First-principles data

ZrTi$_{3}$O$_{8}$ in P-4m2 / HSEsol / computed energy band gap 3.4 eV
Sr$_{3}$O$_{2}$Se in P-3m1 / GW (G0W0 from LDA) / computed energy band gap 2.9 eV
Zr$_{3}$TiN$_{4}$ in P4/mmm, +1.5% (001) biaxial strain, out-of-plane dimension fixed / LDA / computed energy band gap 0.0 eV
ZrSi5N8 in Pm / HSE06@PBE / computed energy band gap 4.1 eV
Ti$_{2}$O$_{3}$ in R-3m, at p = 3 GPa / B3PW91 (remark: doubtful: the step to a band edge, which was taken from another method's bands, may not hold here) / computed energy band gap 2.4 eV [lab value: Ti2O3 (corundum) at ambient pressure: band gap = 0.1 eV (approximate, low-temperature semiconducting phase)]
HfSi$_{2}$N$_{4}$ in Cc, at p = 6 GPa / PBE / computed energy band gap 2.0 eV
ScNbP2Cl2 in P-6m2 / LDA / computed energy band gap 0.0 eV
SnGa2O4 in Ama2, +6.75% shear strain between [001] and [100] / HSE06@PBE / computed energy band gap 4.0 eV
chalcopyrite CuAlS$_{2}$, uniaxial [001] strain of -2% / PBE / computed energy band gap 1.6 eV [lab value: unstrained CuAlS2 (chalcopyrite, I-42d): band gap = 3.49 eV (direct)]
CaAgAs in P-62m / PBE / computed energy band gap 0.0 eV
Co$_{4}$Cu$_{3}$ in P3m1, +4.5% shear, axes [1-100] and [11-20] / PBEsol / computed energy band gap 0.0 eV
In$_{2}$SeS in P-6m2, P-6m2-type order, 33% pairs of dissimilar atoms / HSE06@PBE / computed energy band gap 1.1 eV
Cu$_{3}$In$_{2}$AlO$_{6}$ in C2/m, uniaxial [001] strain of +4.5% / RPBE / computed energy band gap 0.6 eV
LaAl$_{3}$O$_{6}$ in R3, fixed InAl$_{3}$O$_{6}$ cell / HSE06@PBE / computed energy band gap 6.7 eV
SnF2 in P41212 / PBEsol0 / computed energy band gap 4.9 eV
Mo$_{2}$S$_{3}$Se, 2D slab / PBE / computed energy band gap 1.6 eV
LiNbO$_{3}$ in C2/m / HSE06@PBE / computed energy band gap 5.6 eV [lab value: LiNbO3 (trigonal, R3c): band gap = 4.2 eV (single crystal)]
Sn$_{3}$TiS$_{2}$Se$_{6}$ in P-3m1 / PBEsol / computed energy band gap 0.0 eV
Ca2ScNbO6 in P4/mmm / BLYP / computed energy band gap 1.5 eV
Ti2Co2GeSi in P-6, +1.5% uniaxial strain along [0001] / PBEsol / computed energy band gap 0.0 eV
Cs2PtI6 in Fm-3m / PBE / computed energy band gap 0.6 eV [lab value: band gap = 1.3 eV (powder, experimental gap)]
Ti$_{3}$Cr$_{2}$N$_{5}$ in C2/m, biaxially strained by +1.6% in the (010) plane / PBE / computed energy band gap 0.0 eV
Sr$_{2}$TiSnO$_{6}$ in P4/mmm, at p = 7.5 GPa / vdW-DF-cx (remark: doubtful: the k-points may have missed a band edge, or a crossing of bands) / computed energy band gap 3.1 eV
In$_{2}$AlN$_{3}$ in Cmc2$_{1}$ / revPBE+D3(BJ) / computed energy band gap 1.1 eV